Simulation summary

[DFT (PBE)] La2O3 in P6/mmm, #191, started as P-62m: lowest Γ-point phonon frequency excluding acoustic modes (imaginary reported as negative) = 61.75 cm^-1, mean clamped-ion dielectric constant = 3.679 [expt.: La2O3 (P-3m1): electronic permittivity 4 (refractive index squared)]
[PBE+U] Fe2Lu2O5 in Pbam, #55: unit-cell edge length a = 5.988 Å, lattice constant b = 8.981 Å, lattice parameter c = 3.958 Å
[DFT (PBEsol)] GeSiO4 in I41/amd: density = 4.910 g/cc, avg. NN distance rNN = 1.673 Å, unit-cell edge length a = 5.993 Å, lattice parameter c = 6.204 Å, average Ge-site bond length (8 nearest neighbors) = 2.085 Å
[DFT (PBE)] SrFe3NiB in P6/mmm: magnetic moment per atom = 1.14 μB/atom
[DFT (PBE)] ilmenite-type O3TiZn in R-3, #148, +2.4% biaxial strain in the (11-20) plane: E_strain = 9.643 meV/atom, average in-plane normal stress (+ tensile, − compressive) = 5.817 GPa
[PBE+D3(BJ)] ordered SnS1.25Se0.75 in Cm, #8, Cm order with 50% unlike pairs: atomic volume = 23.7 Å3/atom
[CHGNet 0.3.0 (machine-learned potential)] In6SSe5, 2D sheet, +2% uniaxial strain along a shortest lattice vector: E_strain = 0.706 meV/atom, uniaxial stress as force per unit width (positive for tension) = 0.280 N/m
[DFT (PBEsol)] AgCo in P4mm, #99: calculated band gap Eg = 0.00 eV
[WC] MoO9W2 in Cmmm, #65, -1% biaxial strain in the (001) plane (remark: doubtful: the gap is so narrow that the bands may be crossed or inverted): calculated band gap Eg = 0.13 eV
[WC] B11 AgTi: DOS near EF (about ±0.2 eV) = 0.467 states/eV per atom
[HSE06 hybrid DFT] full-Heusler AlFe2Nb: calculated band gap Eg = 1.25 eV
[PBE+D3(BJ)] ScTaSb2Cl2 in P2/m: average Sb-site bond length (6 nearest neighbors) = 3.041 Å
[DFT (PBEsol)] Sc3InAl3N7 in I4mm: heat of formation = -1.35 eV atom⁻¹
[DFT (PBEsol)] AgRe2 in Fmmm, #69: heat of formation = 0.47 eV atom⁻¹
[DFT (PBE)] LiPt2Zn in P4/mmm, #123: DOS near EF (about ±0.2 eV) = 0.246 states/eV per atom, ⟨vF⟩ = 8.042 10⁵ m/s, Voigt–Reuss–Hill shear modulus = 54.38 GPa, VRH-averaged elastic modulus E = 144.1 GPa, stiffness matrix element C11 = 166.7 GPa, stiffness matrix element C12 = 118.3 GPa
[PET-OMat-S+D3(BJ) (machine-learned potential)] AlAsO4 in I-4, #82, -2% uniaxial strain along [001]: atomic volume = 16.0 Å3/atom [expt.: unstrained AlAsO4 (P3121): volume 13.61 Å³/atom (173 K, diffraction)]
[DFT (PBEsol)] O9Te2V2 in Fdd2, #43, +3% biaxial strain in the (001) plane, other dimensions held: E_strain = 4.033 meV/atom, average in-plane normal stress (+ tensile, − compressive) = 1.929 GPa
[HSE06 hybrid DFT] SeTeW, 2D sheet, +3% biaxial strain in its plane: calculated minimum direct band gap = 1.425 eV
[HSE06@PBE] ClNSn in P3m1, #156, -3% uniaxial strain along [1-100], other dimensions held: calculated minimum direct band gap = 2.225 eV
[DFT (PBEsol)] rock-salt NSc: vL (polycrystal) = 9.997 km s⁻¹, transverse wave speed cT in a polycrystalline solid = 6.191 km s⁻¹, ΘD (elastic) = 910.5 K [expt.: Debye temperature 721 K]
[DFT (PBEsol)] InGaCuO4 in R3m: DOS near EF (about ±0.2 eV) = 0.316 states/eV per atom, spin polarization near the Fermi level = -85.63 %, largest local magnetic moment (spin contribution) = 0.615 Bohr magnetons
[WC] PbTeO3 in P21/m, -1% uniaxial strain along [010]: calculated band gap Eg = 2.46 eV
[MACE-MPA-0 (machine-learned potential)] CaHfO2 in R3m, #160: stiffness matrix element C44 = 21.49 GPa, Poisson's ratio (Voigt–Reuss–Hill average) = 0.383, vL (polycrystal) = 3.921 km s⁻¹, transverse wave speed cT in a polycrystalline solid = 1.710 km s⁻¹, ΘD (elastic) = 224.6 K
[vdW-DF-cx] NbPtS6Sn in Cm, #8, -2.4% biaxial strain in the (010) plane, other dimensions held: DOS near EF (about ±0.2 eV) = 0.417 states/eV per atom
[PET-OMat-S (machine-learned potential)] GaNaSe2 in I4/mcm, #140: bulk modulus = 26 GPa
[DFT (PBEsol)] CdHgTe3Zn in P3m1, #156: bulk modulus = 44 GPa
[r2SCAN meta-GGA] Pd4Co2Si3 in Amm2, spins alternating (010) planes: calculated band gap Eg = 0.00 eV
[DFT (PBEsol)] ordered Na0.25Li1.75O in Cm, #8: unit-cell edge length a = 11.40 Å, lattice constant b = 3.301 Å, lattice parameter c = 5.795 Å, density = 2.098 g/cc, avg. NN distance rNN = 1.948 Å, lattice angle β of the conventional cell = 100.2 deg
[LDA+SOC] AsCa3Sb in Pm-3m, #221: atomic volume = 30.8 Å3/atom
[MACE-MPA-0 (machine-learned potential)] ordered Al0.5InGa0.5O3 in R3, #146: stiffness matrix element C44 = 73.60 GPa, Poisson's ratio (Voigt–Reuss–Hill average) = 0.307, vL (polycrystal) = 6.752 km s⁻¹, transverse wave speed cT in a polycrystalline solid = 3.561 km s⁻¹, ΘD (elastic) = 530.0 K
[r²SCAN+rVV10] CuI2Na in R-3m, #166: conduction-band effective mass = 0.40 m_0
[DFT (PBE)] stannite Cu2S4SnZn: atomic volume = 20.4 Å3/atom [expt.: Cu2S4SnZn (I-4): volume 20.02 Å³/atom (293 K, diffraction)]